Calculated properties

When ordered InAs₀.₇₅P₀.₂₅ in P4̄3m is calculated with GFN1-xTB (tight binding), the bulk modulus B_0 is 56 GPa.

When Nb3MoCo12 in P4/mmm (+1% biaxial strain in the (001) plane) is calculated with DFT-PBE, the out-of-plane strain ε_⊥ for the (001) orientation is -0.899 %.

When stannite Cu₂HgSnSe₄ in I4̄2m is calculated with DFT (LDA), the mean atomic volume is 23.7 Å3/atom. Experiment gives Cu2HgSnSe4 (I-42m) a volume of 24.25 Å³/atom (diffraction).

We ran GFN1-xTB (tight binding) on C1 Ge1 Si2 in P3m1 (under an applied pressure of 8 GPa) (remark: doubtful: it relaxed to a cell whose proportions differ from the given one's by over 8%) and found that its density of states N(E) averaged over approximately E_F ± 0.2 eV is 0.103 states/eV per atom.

We ran DFT-PBE on Nb3 Zr1 in P2/m and found that its mean atomic volume is 19.2 Å3/atom.

We ran DFT (LDA) on Cd1 Pb1 Se2 in R3m and found that its mean atomic volume is 32.5 Å3/atom.

When beta-MnO₂ in P4₂/mnm (under biaxial strain of -1% in the (001) plane) is calculated with PET-OMat-S (machine-learned potential), the E_strained − E_unstrained is 2.080 meV atom⁻¹ and the average in-plane stress (σ_xx + σ_yy)/2 (tensile > 0) is -3.473 GPa.

We ran PBE+U on RbBe3MnF9 in P-6c2 and found that its net magnetic moment μ is 0.36 μB per atom.

When Fe2 Ni5 Pt1 in Pmm2 is calculated with DFT-PBEsol, the calculated E_g is 0.00 eV.

We ran PET-OMat-S (machine-learned potential) on Fe3 Ge6 Hf1 Mn3 in P2 and found that its mean atomic volume is 14.0 Å3/atom.

We ran DFT (LDA) on Cr2 O6 Pb1 Sn1 in P4mm and found that its net magnetic moment μ is 0.40 μB per atom.

When wurtzite InSb is calculated with DFT-PBE (remark: doubtful), the G_H is 17.92 GPa, the Hill Young's modulus E_H is 46.20 GPa, the stiffness matrix element C11 is 61.67 GPa, the stiffness matrix element C12 is 28.50 GPa, the stiffness matrix element C13 is 18.07 GPa and the stiffness matrix element C33 is 75.82 GPa. In experiments on InSb (F-43m), the shear modulus is 22.1 GPa (isotropic average of measured elastic constants). In experiments on InSb (zincblende, F-43m), the Young's modulus is 61.9 GPa (isotropic polycrystal average).

When In6 Ti1 W1 in C2/m is calculated with DFT-PBE, the ΔH_f is 0.27 eV atom⁻¹.

We ran r2SCAN+D3(BJ) on InBBi2 in R3m (on the lattice of InBSb2) and found that its density of states N(E) averaged over approximately E_F ± 0.2 eV is 0.206 states/eV per atom and its mean carrier speed at the Fermi energy is 5.156 10⁵ m/s.

When Au1 Ga1 Os2 Zn4 in R3̄m is calculated with RPBE, the ΔH_f is 0.22 eV atom⁻¹.

When Au1 Co3 in Pm3̄m (ε_[111] = +3%, uniaxial) is calculated with PET-OMat-S (machine-learned potential), the mean atomic volume is 12.9 Å3/atom.